HSE gives an ultrathin sheet of TiZr2S4Se2 a computed band gap of 1.18 eV.
SevenNet-0 (machine-learned potential) predicts that calcium tin molybdenum oxide (CaSnMoO6) in #149 has a volume of 13.8 Å³ per atom.
GGA-PBEsol predicts that Mn5ZnO8 in F-43m (remark: doubtful) has a density of states within about 0.4 eV of the Fermi level of 0.610 states/eV per atom, a spin polarisation near the Fermi level of -59.68 % and a largest spin moment on one atom of 4.023 μB.
GGA-PBEsol predicts that ordered Sn0.5Si0.5O2 in #109 (remark: doubtful) has a computed smallest direct gap of 2.354 eV.
Measurements on LaCoO3 (Pm-3m) at ambient pressure find a volume of 11.15 Å³/atom (diffraction). GGA-PBEsol gives cubic LaCoO3 in Pm-3m (at 6 GPa) a volume of 10.5 Å³ per atom.
PET-OMat-S (machine-learned potential) gives intermetallic InAl11 in #38 a volume of 17.5 Å³ per atom.
DFT-LDA predicts that intermetallic Zn3In in #221 has a volume of 15.9 Å³ per atom.
GGA-PBE predicts that scandium indium nitride (Sc5InN6) in #12 has a computed band gap of 0.63 eV.
mBJ predicts that orthorhombic ZnSiN2 in Pna21 has a mean electron effective mass of 0.36 electron masses.
PBE+D3(BJ) gives GeSSe in #9 (remark: doubtful: it includes the strain energy of another functional's geometry) an energy relative to the I212121 order of -0.243 meV/atom.
GGA-PBEsol predicts that ordered Ta0.4Nb0.6P in #12 has a volume of 15.9 Å³ per atom.
In experiments on CdS (phase not stated) at ambient pressure, the band gap is 2.43 eV (298 K, direct, bulk value). HSE06@PBE gives CdS in P63mc (at 1 GPa) a computed band gap of 1.99 eV.
r²SCAN gives Cd8SnSiGe2 in I4/mmm a formation energy of 0.12 eV per atom.
r²SCANh predicts that Li4TaBiV2O12 in R3 has a computed band gap of 2.45 eV.
GFN1-xTB (tight binding) gives ordered WSe1.75Te0.25 in #156 (-2.4% biaxial strain in the (0001) plane) a lowest optical phonon at the zone centre (negative if imaginary) of 18.20 cm⁻¹.
GGA-PBE gives ordered CdSe0.5Te0.5 in #156 a formation energy of -0.52 eV per atom.
LAK predicts that TaW7N8 in Fmm2 (remark: doubtful: it includes the strain energy of another functional's geometry) has a formation energy of -0.14 eV per atom.
DFT-LDA gives ordered Na0.75Li0.25S in #164 (remark: without LO-TO splitting) a highest zone-center phonon frequency of 429 cm⁻¹.
GGA-PBEsol gives tin niobium hydride (SnNbH4) in #166 a volume of 8.6 Å³ per atom.
PET-OMAD-S (machine-learned potential) predicts that barium lanthanum tantalum oxide (Ba2LaTaO6) in #225 has a volume of 16.5 Å³ per atom.
GGA-PBEsol predicts that copper scandium oxide (CuScO2) in #160 (on the lattice of CuGaO2) has a mean distance to the nearest neighbour of 1.938 Å and a mean distance from the Sc site to its 4 nearest neighbours of 1.981 Å.
SevenNet-l3i5+D3(BJ) (machine-learned potential) predicts that ordered Sn0.5Ge0.25Si0.25O2 in #65 (+1.5% uniaxial strain along [010]) has an energy relative to the unstrained cell of 2.947 meV/atom and a uniaxial stress, positive in tension of 5.902 GPa.
rev-vdW-DF2 predicts that ordered CdSe0.75Te0.25 in #156 (+3% uniaxial strain along [0001], other dimensions held) has a computed band gap of 0.00 eV.
Measurements on KBr (Fm-3m) at ambient pressure find an electron mass of 0.7 m_e (polaron mass, low temperature, cyclotron resonance). DFT-LDA gives rock-salt KBr in Fm-3m (at 3 GPa) a mean electron effective mass of 0.33 electron masses.